Calculated properties

When trigonal CrRuN₂ (space group P3m1) is calculated with PET-OMat-S (machine-learned potential), the cell volume per atom is 11 Å³ per atom. We ran PBEsol on PdNiAu2Sn4 (space group P-3m1) (-1.2% biaxial strain in the (0001) plane) and found that its cell volume per atom is 20 Å³ per atom. We ran GFN1-xTB (tight binding) on trigonal ReW₃S₂Se₆ (space group P3m1) (remark: doubtful: it relaxed to a cell whose proportions differ from the given one's by over 8%) and found that its cell volume per atom is 18 Å³ per atom. We ran MACE-MPA-0 (machine-learned potential) on trigonal HgSiNBi (space group P3m1) and found that its cell volume per atom is 23 Å³ per atom. When FeCo3 (space group Pm-3m) is calculated with PBEsol, the cell volume per atom is 11 Å³ per atom. We ran MACE-MPA-0 (machine-learned potential) on tetragonal NiCo₂Si₆ (space group I4/mmm) (-1% uniaxial strain along [100]) and found that its cell volume per atom is 13 Å³ per atom. We ran PBEsol on In7NP3As3 (space group Imm2) (-0.75% biaxial strain in the (001) plane) and found that its cell volume per atom is 25 Å³ per atom. When HgFe2S4 (space group Fd-3m) is calculated with PBEsol, the cell volume per atom is 17 Å³ per atom. We ran LDA on LiZnPS4 (space group I-4) (-1.5% biaxial strain in the (001) plane) and found that its cell volume per atom is 20 Å³ per atom. In experiments on unstrained LiZnPS4 (I-4), the volume is 20.96 Å³/atom (diffraction). We ran CHGNet 0.3.0 (machine-learned potential) on hcp iridium and found that its cell volume per atom is 15 Å³ per atom. Experimentally, Ir (Fm-3m) has a volume of 14.15 Å³/atom (diffraction). When orthorhombic GaSc₂N₃ (space group Immm) (+2.4% uniaxial strain along [100]) is calculated with PET-OMat-S (machine-learned potential), the cell volume per atom is 11 Å³ per atom. We ran PBEsol on orthorhombic ordered Ta₀.₅Nb₀.₅As₀.₅P₀.₅ (space group Imm2) and found that its cell volume per atom is 16 Å³ per atom. We ran PBEsol on orthorhombic Pd₃P (space group Pnma) (+1.6% uniaxial strain along [010]) and found that its cell volume per atom is 14 Å³ per atom. When unstrained Pd3P (Pnma) is measured, the volume is 14.35 Å³/atom (diffraction). We ran PBE on rhombohedral ordered In₀.₄Ga₀.₄Al₀.₂As (space group R3m) and found that its cell volume per atom is 26 Å³ per atom. We ran PBE+D3(BJ) on hexagonal tungsten sulfoselenide (space group P6̄m2) (-1.5% uniaxial strain along [11-20]) and found that its cell volume per atom is 18 Å³ per atom. When trigonal MoTaSTe₃ (space group P3m1) is calculated with optB88-vdW, the cell volume per atom is 26 Å³ per atom. We ran PBE on CsFeSe2 (space group Immm) (no spin) and found that its cell volume per atom is 31 Å³ per atom. When SnSi3Ge4 (space group P3m1) (+1.2% biaxial strain in the (0001) plane) is calculated with PBE, the cell volume per atom is 24 Å³ per atom. When monoclinic TaAlSr₄O₈ (space group C2/m) is calculated with PBE, the cell volume per atom is 14 Å³ per atom. When rhombohedral ordered Cs₀.₅K₀.₅Cl (space group R3̄m) is calculated with LDA, the cell volume per atom is 33 Å³ per atom. We ran PBEsol on tetragonal scandium oxide (space group P4̄m2) and found that its cell volume per atom is 13 Å³ per atom. When Sc2O3 (Ia-3) is measured, the volume is 11.96 Å³/atom (diffraction). We ran PET-OMAD-S (machine-learned potential) on trigonal ditungsten carbide (space group P3̄1m) and found that its cell volume per atom is 12 Å³ per atom. When rhombohedral PbPd₅Ge (space group R3m) is calculated with PBE, the cell volume per atom is 18 Å³ per atom. We ran PBEsol on trigonal dysprosium oxide (space group P3̄m1) and found that its cell volume per atom is 13 Å³ per atom. In experiments on Dy2O3 (Ia-3), the volume is 15.01 Å³/atom (diffraction). We ran LAK on tetragonal Hf₂PbBaO₆ (space group P4/mmm) and found that its cell volume per atom is 15 Å³ per atom. We ran PBE+D3(BJ) on monoclinic ordered MoS₀.₇₅Te₁.₂₅ (space group Pm) and found that its cell volume per atom is 22 Å³ per atom. When hexagonal ordered Ge₁.₅Si₁.₅N₄ (space group P6̄) (+2.4% biaxial strain in the (0001) plane) is calculated with PET-OMat-S (machine-learned potential), the cell volume per atom is 12 Å³ per atom. We ran MACE-MPA-0 (machine-learned potential) on monoclinic GeHf₂O₆ (space group C2) and found that its cell volume per atom is 17 Å³ per atom. When monoclinic SnCdCu₂O₄ (space group C2/m) (-1.2% biaxial strain in the (100) plane) is calculated with PBE+D3, the cell volume per atom is 14 Å³ per atom. When trigonal B₂NSb (space group P3m1) (at 2 GPa) is calculated with rev-vdW-DF2, the cell volume per atom is 12 Å³ per atom. We ran PBE on monoclinic Ge₂O₃ (space group P2₁/c) and found that its cell volume per atom is 11 Å³ per atom. When orthorhombic NbPF (space group Cmmm) is calculated with PET-MAD-S 1.6 (machine-learned potential), the cell volume per atom is 16 Å³ per atom.